When the Rh₅IrAs₃ (103) surface in I4̄m2, tetragonal is calculated with RPBE (remark: on the Rh2Ir side of (103), nearest to Ir), the dissociative adsorption barrier of gas-phase H₂ (RPBE) is 0.10 eV and the transition-state energy E_TS for dissociative adsorption of H₂ with the RPBE functional is 0.10 eV.
When Sr₃SnS₄ in Pmmm, orthorhombic is calculated with r2SCAN+rVV10, the G is 33 GPa and the Young's modulus is 82 GPa.
When CsSr₇Ni₁₂ in P3m1, trigonal is calculated with r2SCAN+rVV10, the ΔH_f is 0.0 eV atom⁻¹.
When dimagnesium carbide (Mg₂C) in Fm3̄m, cubic is calculated with r2SCAN, the volume per atom is 13 A^3/atom.
When orthorhombic La₂TiO₅ is calculated with r2SCAN, the volume per atom is 15 A^3/atom. In the lab, it shows a volume of 15.46 Å³/atom (293 K, diffraction).
When Ba₁₆InZr₃O₂₄ in P1, triclinic is calculated with r2SCAN0, the volume per atom is 18 A^3/atom.
When Al₃RhO₆ in Pc, monoclinic is calculated with r2SCAN, the G is 137 GPa and the Young's modulus is 347 GPa.
When double perovskite Sr₂DySbO₆ is calculated with r2SCAN, the ΔH_f is -3.0 eV atom⁻¹.